Simulation summary

Within r²SCAN, Hf2Zr2CN3 (P3m1) is found to have a phonon-limited basal-plane resistivity at 300 K of 35.48 μΩ·cm, a c-axis ρe-ph at 300 K of 15.92 μΩ·cm, an EPC constant λ of 0.516 and a conduction-electron mean free path at 300 K of 6.512 nm. LaGeAl (P-6m2) was studied in GGA-PBEsol (remark: doubtful), where its phonon-limited basal-plane resistivity at 300 K equals 43.37 μΩ·cm, its c-axis ρe-ph at 300 K equals 64.93 μΩ·cm, its EPC constant λ equals 0.227 and its conduction-electron mean free path at 300 K equals 15.63 nm. When LaGeAl (body-centred tetragonal, LaPtSi type, I41md) is measured, the resistivity is 68 μΩ cm (single crystal, 300 K). Within r²SCAN, AgZrMg (P4/nmm, No. 129) is found to have a phonon-limited basal-plane resistivity at 300 K of 9.188 μΩ·cm, a c-axis ρe-ph at 300 K of 13.47 μΩ·cm, an EPC constant λ of 0.209 and a conduction-electron mean free path at 300 K of 17.48 nm. Within r²SCAN, W₃C₂ (R-3c, No. 167) (remark: doubtful) is found to have a phonon-limited basal-plane resistivity at 300 K of 81.52 μΩ·cm, a c-axis ρe-ph at 300 K of 92.89 μΩ·cm, an EPC constant λ of 1.977 and a conduction-electron mean free path at 300 K of 1.188 nm. Zr₆Ge₂Al (P-62m, No. 189) was studied in r²SCAN, where its phonon-limited basal-plane resistivity at 300 K equals 168.4 μΩ·cm, its c-axis ρe-ph at 300 K equals 52.21 μΩ·cm, its EPC constant λ equals 0.730 and its conduction-electron mean free path at 300 K equals 2.209 nm. Within r²SCAN, CoIrCaSi₂ (I-4m2, No. 119) is found to have a phonon-limited basal-plane resistivity at 300 K of 14.22 μΩ·cm, a c-axis ρe-ph at 300 K of 8.808 μΩ·cm, an EPC constant λ of 0.197 and a conduction-electron mean free path at 300 K of 14.52 nm. Within r²SCAN, hcp gold is found to have a phonon-limited basal-plane resistivity at 300 K of 3.303 μΩ·cm, a c-axis ρe-ph at 300 K of 3.746 μΩ·cm, an EPC constant λ of 0.251 and a conduction-electron mean free path at 300 K of 25.32 nm. When Au (Fm-3m) is measured, the electron–phonon coupling constant is 0.13 (femtosecond pump-probe reflectivity). When Au (fcc, Fm-3m) is measured, the resistivity is 2.2 μΩ cm (293 K) and the resistivity is 2.2 μΩ cm (300 K). TiScSi (P4/nmm, No. 129) was studied in r²SCAN, where its phonon-limited basal-plane resistivity at 300 K equals 35.14 μΩ·cm, its c-axis ρe-ph at 300 K equals 85.34 μΩ·cm, its EPC constant λ equals 0.279 and its conduction-electron mean free path at 300 K equals 4.822 nm. Zn₄BaGe₂Si (P4/mmm, No. 123) was studied in r²SCAN, where its phonon-limited basal-plane resistivity at 300 K equals 42.31 μΩ·cm, its c-axis ρe-ph at 300 K equals 49.00 μΩ·cm, its EPC constant λ equals 0.496 and its conduction-electron mean free path at 300 K equals 6.237 nm. Within r²SCAN, PtIrMo (I4mm, No. 107) (remark: doubtful) is found to have a phonon-limited basal-plane resistivity at 300 K of 9.881 μΩ·cm, a c-axis ρe-ph at 300 K of 41.01 μΩ·cm, an EPC constant λ of 0.507 and a conduction-electron mean free path at 300 K of 6.720 nm. InZrSc (I4mm, No. 107) was studied in r²SCAN, where its phonon-limited basal-plane resistivity at 300 K equals 25.11 μΩ·cm, its c-axis ρe-ph at 300 K equals 92.55 μΩ·cm, its EPC constant λ equals 0.357 and its conduction-electron mean free path at 300 K equals 5.385 nm. Within r²SCAN, bcc vanadium metal (uniaxial strain ε = +0.75% along [111]) (remark: doubtful) is found to have a phonon-limited basal-plane resistivity at 300 K of 31.42 μΩ·cm, a c-axis ρe-ph at 300 K of 31.18 μΩ·cm, an EPC constant λ of 2.002 and a conduction-electron mean free path at 300 K of 1.306 nm. Experimentally, unstrained V (Im-3m) has a resistivity of 19.9 μΩ cm (293 K), a resistivity of 19.6 μΩ cm (electrical conductivity) and an electron–phonon coupling constant of 0.6 (empirical, from tunnelling, Tc and specific heat).